DFT results

Li3Cl2At [No. 44], +1.2% biaxial strain in the (001) plane; rev-vdW-DF2; V/N 24.7 Å3/atom
SiGeC2 [No. 115]; GGA-PBEsol; V/N 11.1 Å3/atom
SiSe2 [No. 122]; GGA-PBEsol; V/N 25.5 Å3/atom [experiment: SiSe2 (Ibam): volume 28.25 Å³/atom (diffraction)]
Ta2Mn2Ir3Rh [No. 69]; GGA-PBEsol (remark: doubtful: it relaxed to a cell whose proportions differ from the given one's by over 8%); V/N 14.1 Å3/atom
MgZnPb2Br8 [C2/m]; DFT-LDA; V/N 27.5 Å3/atom
Ba4Mg2PtAuSn4 [No. 44]; HSE12s; V/N 33.4 Å3/atom
HfTaNbIr [No. 216]; OFR2; V/N 17.0 Å3/atom
SrTiIrGa [No. 216]; DFT-LDA; V/N 17.1 Å3/atom
RhNi3Al4 [No. 229]; r²SCAN; V/N 12.2 Å3/atom
HP3-SiS2; PET-MAD-S 1.6 (machine-learned potential); V/N 22.4 Å3/atom [experiment: volume 21.34 Å³/atom (diffraction)]
Sn3Si5 [P-43m]; GGA-PBEsol; V/N 25.0 Å3/atom
Zr2Ir3Al2 [R-3m]; r²SCAN; V/N 17.4 Å3/atom